Simulation summary

Within rev-vdW-DF2, PtSSe (space group P3m1) is found to have an average volume per atom of 19 A^3/atom. As measured, Mg2GeO4 (Fd-3m) has a volume of 10.01 Å³/atom (diffraction). Within TPSS, Mg2GeO4 (space group C2/m) is found to have an average volume per atom of 10 A^3/atom. Measurements on unstrained Ta2Mg4O9 (P-3c1) find a volume of 10.82 Å³/atom (diffraction). corundum-type Ta2Mg4O9 (biaxial ε_∥ = +1%, (11-20) plane) was studied in GGA-PBEsol, where its average volume per atom equals 11 A^3/atom. Within PET-MAD-S 1.6+D3(BJ) (machine-learned potential), AtIBr2 (space group Cmc21) (at 4 GPa) is found to have an average volume per atom of 32 A^3/atom. Within GGA-PBEsol, In4HgP4Se (space group R3m) is found to have an average volume per atom of 26 A^3/atom. In experiments on C14H16Cl2N2O6 (P-1), the volume is 9.91 Å³/atom (180 K, diffraction). C14H16Cl2N2O6 (space group P-1) was studied in r²SCAN+D3(BJ), where its average volume per atom equals 9 A^3/atom. Within PET-OMat-S (machine-learned potential), ordered InP0.375Sb0.625 (space group Cm) (42% unlike-species pairs, Cm ordering) is found to have an average volume per atom of 32 A^3/atom. CuYO3 (space group R-3c) (biaxial ε_∥ = +1.6%, (0001) plane) was studied in GGA-PBEsol, where its average volume per atom equals 11 A^3/atom.